Computed values

formula & space group & case & functional & remark & result & expt. \\
\hline
Ba2ThO4 & C2/m & - & HSE06 & - & calculated energy gap 4.41 eV & - \\
Fe$_{3}$WN$_{4}$ & Pmn2$_{1}$ & - & r2SCAN+rVV10 & - & V/N 11.5 A^3/atom & - \\
Fe$_{3}$(PO$_{4}$)$_{2}$ & P2$_{1}$/c & - & r2SCAN+U & - & elastic bulk modulus 75 GPa; shear modulus μ 25 GPa; elastic modulus 67 GPa & - \\
LaBiTe & P4/nmm & - & r2SCAN+rVV10 & - & V/N 32.5 A^3/atom & - \\
Ba$_{18}$Dy$_{7}$Ga$_{5}$O$_{36}$ & P321 & - & HSE06 & 4f levels left out & calculated energy gap 4.65 eV & - \\
LiHo(CN$_{2}$)$_{2}$ & C2/c & - & r2SCAN+rVV10 & - & V/N 12.0 A^3/atom & - \\
CeRe$_{4}$P$_{2}$ & Cmmm & - & PBE & - & ρ$_{calc}$ 13.87 g/cc; energy relative to competing phases -42 meV/atom; E$_{coh}$ 6.70 eV/atom; electronic density of states at the Fermi level N(E$_{F}$) 0.76 per eV per atom & - \\
Li$_{5}$Co$_{2}$F$_{12}$ & P312 & - & r2SCAN+U & - & E$_{form}$ -2.60 eV/atom & - \\
AlOF & Pmmn & - & PBE & - & calculated energy gap 5.41 eV & - \\
LuYAl2O6 & P21/m & - & PBE & - & net magnetic moment μ 0.00 μB/atom & - \\
K$_{2}$NiRhO$_{6}$ & C2/c & - & r2SCAN+U & - & calculated energy gap 1.05 eV & - \\
C15 ZrCo2 & Fd-3m & - & PBE & - & E$_{form}$ -0.33 eV/atom & formation enthalpy = -107 kJ/mol (298 K, direct synthesis calorimetry) \\
Pb2ReO5 & Ibam & - & PBEsol & - & V/N 15.8 A^3/atom & - \\
MnO(OH) & Pmn2$_{1}$ & - & r2SCAN+rVV10 & - & maximum on-site magnetic moment 3.21 μB; net magnetization 0.00 T; magnetic energy difference ΔE = E$_{other}$ − E$_{FM}$ (lowest-energy other order) -68 meV per magnetic atom & - \\
KNaThF$_{6}$ & P-3 & - & PBE & - & net magnetic moment μ 0.00 μB/atom & - \\
SrPtP & P-6m2 & - & r2SCAN+rVV10 & - & V/N 21.7 A^3/atom & - \\
Nd$_{2}$RuOs$_{3}$B$_{4}$ & C2 & - & PBE & 4f moments left out & net magnetic moment μ 0.00 μB/atom & - \\
Sr$_{3}$Ru$_{8}$Ge$_{8}$ & C222 & non-spin-polarized & r²SCAN & - & E$_{form}$ -0.36 eV/atom & - \\
NaBiHf$_{2}$O$_{6}$ & Pmc2$_{1}$ & - & DD-RSH-CAM with spin-orbit coupling & - & calculated bandgap difference (lowest direct − fundamental, DD-RSH-CAM) 0.07 eV & - \\
CrOsO$_{4}$ & P2/c & - & r2SCAN+U & - & maximum on-site magnetic moment 2.30 μB; net magnetization 0.00 T & - \\
BaGeOTeSe & P212121 & - & HSE06+D3 & - & V/N 26.9 A^3/atom & - \\
KV2O3 & Cm & - & r2SCAN+U & - & E$_{form}$ -2.16 eV/atom & - \\
CaCu3Rh4O12 & Im-3 & - & r²SCAN & - & maximum on-site magnetic moment 0.16 μB; net magnetization 0.06 T; magnitude of the spin polarization at the Fermi level 98 % & - \\
Ni$_{2}$AuSn$_{4}$ & R-3m & - & r²SCAN & - & shear modulus μ 43 GPa; elastic modulus 113 GPa & - \\